DFT results

[DFT (r2SCAN)] tetragonal tungsten trioxide [P4/ncc], +1.2% (001) biaxial strain: V/N = 13.8 Å^3/atom [lab value: unstrained WO3 (P4/ncc): volume = 13.74 Å³/atom (diffraction)]
[PET-MAD-S 1.6 (machine-learned potential)] Li2Ca2SbAs [Pmm2], +1.2% [100] uniaxial strain: V/N = 23.7 Å^3/atom
[GFN1-xTB (tight binding)] Ti5C2N3 [I4/mmm], +3% [001] uniaxial strain: V/N = 9.6 Å^3/atom
[DFT (r2SCAN)] ZrNb2CN2 [P3m1]: V/N = 11.4 Å^3/atom